Simulation summary

BiFeO3 (bismuth ferrite) in R3c, #161 by PBEsol (remark: not the ground state) => ρ_calc 9.022 g/cm^3, mean nearest-neighbor separation 2.030 angstrom, cell parameter a 5.459 angstrom, lattice constant c 13.38 angstrom, average bond length from Fe to its 6 closest atoms 1.964 angstrom; vs measured: density = 8.38 g/cm³ (bulk), a = 5.58, c = 13.9 Å (rhombohedral R3c perovskite, 298 K, hexagonal axes)
TiSi2O6 in C2, #5 by PBE => ρ_calc 2.407 g/cm^3, mean nearest-neighbor separation 1.653 angstrom, cell parameter a 9.476 angstrom, length of lattice vector b 5.053 angstrom, lattice constant c 5.767 angstrom, cell angle beta (conventional cell) 91.20 deg
ZnCdSe2 in P-4m2 by PBE => ρ_calc 5.247 g/cm^3, mean nearest-neighbor separation 2.546 angstrom, average bond length from Cd to its 4 closest atoms 2.668 angstrom, average bond length from Zn to its 4 closest atoms 2.505 angstrom
NiCrO4 (nickel chromate) in Cmcm, #63 by PBEsol => ρ_calc 4.364 g/cm^3, mean nearest-neighbor separation 1.703 angstrom, cell parameter a 5.430 angstrom, length of lattice vector b 8.088 angstrom, lattice constant c 6.054 angstrom, average bond length from Ni to its 6 closest atoms 1.983 angstrom; vs measured: a = 5.482, b = 8.237, c = 6.147 Å (powder, X-ray diffraction, on the paper's own axes)
MgO (magnesium oxide) in P4/mmm, #123 by rev-vdW-DF2 => ρ_calc 2.084 g/cm^3, mean nearest-neighbor separation 1.992 angstrom, average bond length from Mg to its 4 closest atoms 1.992 angstrom; vs measured: MgO (periclase, Fm-3m): density = 3.5 g/cm³
MgZnSiGeO6 in R3, #146 by PBE => ρ_calc 4.915 g/cm^3, mean nearest-neighbor separation 1.864 angstrom, cell parameter a 4.910 angstrom, lattice constant c 13.90 angstrom, average bond length from Ge to its 6 closest atoms 1.925 angstrom, average bond length from Si to its 6 closest atoms 1.820 angstrom
CaCdSn4Cu2O8 in I4mm by r2SCAN+D3(BJ) => ρ_calc 6.314 g/cm^3, mean nearest-neighbor separation 2.101 angstrom, cell parameter a 5.448 angstrom, lattice constant c 15.64 angstrom, average bond length from Ca to its 4 closest atoms 2.265 angstrom, average bond length from Cd to its 4 closest atoms 2.219 angstrom
NaLiTa2O6 in R3, #146 by PBE => ρ_calc 6.931 g/cm^3, mean nearest-neighbor separation 2.001 angstrom, cell parameter a 5.398 angstrom, lattice constant c 13.89 angstrom, average bond length from Ta to its 3 closest atoms 1.932 angstrom
In2Al5GaN2As6 in Cm by PBE => ρ_calc 4.461 g/cm^3, mean nearest-neighbor separation 2.225 angstrom, cell parameter a 11.00 angstrom, length of lattice vector b 7.916 angstrom, lattice constant c 7.798 angstrom, cell angle beta (conventional cell) 90.08 deg
Ba2TiSnO6 in Fm-3m, #225 by PBE => ρ_calc 6.477 g/cm^3, mean nearest-neighbor separation 2.187 angstrom, cell parameter a 8.198 angstrom, average bond length from Ba to its 4 closest atoms 2.899 angstrom
TiSnSi2O8 in Pm by PBE => ρ_calc 4.949 g/cm^3, mean nearest-neighbor separation 1.863 angstrom, cell parameter a 4.454 angstrom, length of lattice vector b 2.907 angstrom, lattice constant c 9.090 angstrom, cell angle beta (conventional cell) 90.07 deg
ScIn3O6 in Cm, #8 by r²SCAN => ρ_calc 6.221 g/cm^3, mean nearest-neighbor separation 2.076 angstrom, cell parameter a 12.04 angstrom, length of lattice vector b 3.263 angstrom, lattice constant c 6.886 angstrom, cell angle beta (conventional cell) 106.6 deg
Rb2AgInBr5Cl in I4mm, #107 by PBEsol => ρ_calc 4.409 g/cm^3, mean nearest-neighbor separation 2.862 angstrom, cell parameter a 7.682 angstrom, lattice constant c 10.57 angstrom, average bond length from Br to its 2 closest atoms 2.717 angstrom, average bond length from Cl to its 2 closest atoms 2.573 angstrom
InGaAl2P4 in R3m, #160 by PBE => ρ_calc 3.392 g/cm^3, mean nearest-neighbor separation 2.399 angstrom, cell parameter a 3.973 angstrom, lattice constant c 38.93 angstrom, average bond length from In to its 4 closest atoms 2.521 angstrom, average bond length from Ga to its 4 closest atoms 2.414 angstrom
CsRbTi4C2P2 in I4mm by PBEsol => ρ_calc 3.544 g/cm^3, mean nearest-neighbor separation 2.356 angstrom, cell parameter a 5.717 angstrom, lattice constant c 14.21 angstrom, average distance between each Rb atom and its closest neighbour 3.092 angstrom, average distance between each Cs atom and its closest neighbour 3.089 angstrom
BaSrF2Cl2 in Imma, #74 by PBE => ρ_calc 4.120 g/cm^3, mean nearest-neighbor separation 2.768 angstrom, cell parameter a 6.088 angstrom, length of lattice vector b 6.140 angstrom, lattice constant c 14.40 angstrom, average bond length from Ba to its 4 closest atoms 2.693 angstrom